CO$_2$ in P4$_2$/mnm, starting from the P42/mnm structure / rVV10 / K$_0$: 10 GPa [experiment: CO2 (Pa-3): bulk modulus 8 GPa (from measured speeds of sound)]
LaSn$_2$BiO$_6$ in R$\bar{3}$ / DFT-LDA / calculated lowest direct band-gap energy E$_{dir}$: 1.210 eV
MgRu$_2$CoC in P4/mmm / r²SCAN / density of states N(E) averaged over approximately E$_F$ ± 0.2 eV: 0.781 states/eV per atom / isotropic shear modulus μ (Hill approximation): 132.8 GPa / Hill-averaged Young's modulus: 334.3 GPa / elastic stiffness constant C$_{11}$: 504.5 GPa / elastic stiffness constant C$_{12}$: 102.0 GPa / elastic stiffness constant C$_{13}$: 118.2 GPa
Sc$_3$GaAlSb$_5$ in Imm2 / r²SCAN / mean atomic volume: 33 Å^3/atom
Rh$_2$Cu$_3$Pt$_3$ in C222 / r²SCAN / calculated density: 14.95 g/cm³ / average nearest-neighbor distance: 2.653 Å / unit-cell edge length a: 5.372 Å / cell parameter along the b axis: 7.554 Å / c-axis length: 5.375 Å / average Cu-site bond length (12 nearest neighbors): 2.679 Å
MgGa$_2$Se$_2$S$_2$ in C2 / GGA-PBEsol / K$_0$: 42 GPa
ZrMo$_2$Se$_8$ in C2/m / r²SCAN (remark: doubtful: it includes the strain energy of another functional's geometry) / formation energy from the elements: -0.5 eV per atom
SnGeSi$_4$C$_4$ in Cm, P = 3 GPa / r²SCAN / unit-cell edge length a: 17.28 Å / cell parameter along the b axis: 3.239 Å / c-axis length: 4.760 Å / calculated density: 4.549 g/cm³ / average nearest-neighbor distance: 1.951 Å / minimum first-shell coordination distance d$_{min}$ of Si: 1.851 Å
Ga$_4$S$_4$SeTe in C2/m / WC / calculated band gap: 0.0 eV
C9H4ClN3S2 in P21/c / rVV10 / calculated band gap: 1.3 eV
Pd$_2$CdIn$_5$ in Amm2 / MGGAC / density of states N(E) averaged over approximately E$_F$ ± 0.2 eV: 0.332 states/eV per atom
PbMg$_7$S$_6$Se$_2$ in P3m1 / HSE / calculated lowest direct band-gap energy E$_{dir}$: 2.537 eV
Sr$_4$Zn$_3$Ga in Pmm2 / r²SCAN / unit-cell edge length a: 4.574 Å / cell parameter along the b axis: 4.901 Å / c-axis length: 11.12 Å / calculated density: 4.105 g/cm³ / average nearest-neighbor distance: 2.902 Å
L10 CoNi, optimized from a Cmmm geometry / GGA-PBEsol / density of states N(E) averaged over approximately E$_F$ ± 0.2 eV: 1.118 states/eV per atom / ⟨v$_F$⟩: 3.314 10⁵ m/s / spin polarisation in the vicinity of the Fermi level: -73.02 % / maximum atom-resolved spin moment: 1.671 Bohr magnetons / total-energy difference E − E_P4/mmm: -0.09 meV atom⁻¹ [experiment: CoNi (Fm-3m): ordered moment 1.8 μB (for Co, neutron diffraction)]
HfZr3NbN5 in Imm2, +6.75% shear strain between [001] and [010] / GGA-PBEsol / density of states N(E) averaged over approximately E$_F$ ± 0.2 eV: 0.357 states/eV per atom / elastic strain energy: 19.72 meV atom⁻¹ / τ: 7.995 GPa
ScVIr$_6$ in P4/mmm, shear strain of +0.75% between the [100] and [001] directions / SCAN+rVV10 / calculated band gap: 0.0 eV
Cs2BaPb2Te4 in C2/m / GGA-PBEsol / electron effective mass: 0.25 m_e
MnNi$_2$Al$_3$ in P4/mmm / PET-OMat-S (machine-learned potential) / K$_0$: 154 GPa
Cs$_2$AgBiBr$_6$ in Fm$\bar{3}$m / TPSS / calculated band gap: 1.4 eV [experiment: band gap 1.95 eV (double perovskite, diffuse reflectance)]
CuAg$_3$Hg$_2$Si$_2$S$_8$ in P1, P = 0.5 GPa / GGA-PBEsol / calculated band gap: 0.5 eV
CH$_3$BCl$_5$NSi in P2$_1$/m / PBEsol+D3(BJ) / electron effective mass: 2.90 m_e
C2H8FN4O4P in Cc, -1.5% uniaxial strain along [001] / r2SCAN+D3(BJ) (remark: doubtful) / electron effective mass: 3.36 m_e
tetragonal SrSnO$_3$ in I4/mcm / DFT-LDA / strong optical absorption onset E$_{onset}$ at 10 μm⁻¹: 3.573 eV / reflectivity R(λ = 589 nm): 14.04 % / refractive index at 589 nm: 2.199 / 589 nm extinction coefficient: 0.000 / refractive index at 193 nm: 2.539 / 193 nm extinction coefficient: 0.709
PbTe in P6$_3$/mmc / PBE0 / calculated band gap: 2.2 eV [experiment: PbTe (Fm-3m): band gap 0.3 eV (approximate)]
As2O2Te in I4/mmm / SevenNet-0 (machine-learned potential) (remark: doubtful: it relaxed to a cell whose proportions differ from the given one's by over 8%) / lowest ω$_{opt}$(Γ) (< 0 if imaginary): -66.14 1/cm
LaAuZnSb$_2$ in P3m1, at the lattice parameters of LaAuZnAs$_2$ / MS1 / density of states N(E) averaged over approximately E$_F$ ± 0.2 eV: 0.112 states/eV per atom
TiCoNi$_2$Ge$_2$ in P4mm / GGA-PBEsol (remark: doubtful: the cell is unstable against strain in DFT) / elastic stiffness constant C$_{44}$: 25.95 GPa / Hill-averaged Poisson ratio: 0.376 / polycrystalline P-wave velocity: 5.306 km s⁻¹ / polycrystalline transverse sound velocity: 2.365 km s⁻¹ / Debye characteristic temperature from elastic data: 338.7 K
Co$_3$AlS$_4$ in I$\bar{4}$2m / BLYP (remark: doubtful: it includes the strain energy of another functional's geometry) / formation energy from the elements: -0.6 eV per atom
MgLa4Ag2Zn in R-3m / r²SCAN / density of states N(E) averaged over approximately E$_F$ ± 0.2 eV: 1.050 states/eV per atom / isotropic shear modulus μ (Hill approximation): 12.44 GPa / Hill-averaged Young's modulus: 34.26 GPa / elastic stiffness constant C$_{11}$: 68.81 GPa / elastic stiffness constant C$_{12}$: 44.17 GPa / elastic stiffness constant C$_{13}$: 28.95 GPa
FeCo$_2$Al in P4/mmm / MACE-MPA-0 (machine-learned potential) / lowest ω$_{opt}$(Γ) (< 0 if imaginary): 154.7 1/cm
BaScP$_2$O$_8$ in P$\bar{3}$m1 / MACE-MPA-0 (machine-learned potential) / mean atomic volume: 16 Å^3/atom
Hf2ReMn3 in R-3m / optB86b-vdW / mean atomic volume: 15 Å^3/atom